Ga₂Se₂S in P1 was studied in DFT (PBE), where its atomic volume equals 25 Å³/atom.
SnCa₂ZnHf₄O₁₂ in Immm was studied in SevenNet-l3i5 (machine-learned potential), where its Hill-averaged shear modulus G_H equals 81.75 GPa, its modulus of elasticity (Hill average) equals 211.2 GPa, its highest zone-center phonon frequency of the computed cell equals 760.8 cm⁻¹, its Poisson's ratio (Hill) equals 0.291, its v_L (polycrystal) equals 6.073 km s⁻¹ and its transverse sound velocity v_t of the polycrystalline aggregate equals 3.294 km s⁻¹.
the calcium zinc fluoride Ca₃ZnF₈ in Pm3̄m was studied in PBE+D3(BJ), where its calculated bandgap energy equals 5.1 eV.
Within PET-MAD-S 1.6 (machine-learned potential), the (110) surface of CsTlClI in P4mm (3.5 Å film) is found to have a surface energy γ of 0.1 J/m2.
the indium gallium oxide InGaO₃ in Cm was studied in DFT (PBE), where its lattice parameter along the a axis equals 12.89 Å, its unit-cell parameter b equals 3.276 Å, its cell length c equals 6.138 Å and its β angle of the conventional unit cell equals 101.2 °.
Lithium at the mercury position (Li_Hg) in mercury telluride HgTe in P3₂21 (substitution level 1/12) was studied in DFT (PBE), where its lattice parameter along the a axis equals 4.687 Å, its cell length c equals 10.29 Å, its average of the 2 shortest interatomic distances from the doping site equals 2.779 Å and its relative change in volume per atom equals -3.592 %.
A neutral missing scandium atom (v_Sc) in scandium indium nitride Sc₂InN₃ in I4/mmm (30-atom supercell) was studied in AM05 (remark: doubtful: the moment doesn't fit the electron count, so bands are partly filled on this k-mesh), where its cell spin magnetic moment equals 1.772 μ_B and its maximum local spin moment equals 0.178 μ_B.
a Ga₃PAsSb(112̄0) slab in P3m1 (film 4.1 angstroms in thickness) was studied in DFT (PBEsol), where its electron affinity χ equals 3.6 eV.
the indium gallium sulfide InGaS₃ in R3c was studied in SCAN, where its calculated bandgap energy equals 1.0 eV. Experiment gives InGaS3 (P61) a band gap of 2.73 eV (imaging spectroscopic ellipsometry).
A (010) thin film of gallium aluminum arsenide GaAl₂As₃ (around 12 Å thick, {110} surface in the parent cubic setting, substitutional P on the outermost As sites) was studied in MS2, where its electron affinity χ equals 4.1 eV.
Within PBE+D3, the (112̄0) face of bismuth antimonide BiSb₃ in R3m (film 4.4 angstroms in thickness) is found to have an average DOS within approximately ±0.2 eV of the Fermi level of 0.243 states/eV per atom.
a fct FePt(101) slab (film 4.4 angstroms in thickness) was studied in DFT (PBEsol), where its net spin moment equals 1.8 Bohr magnetons per atom.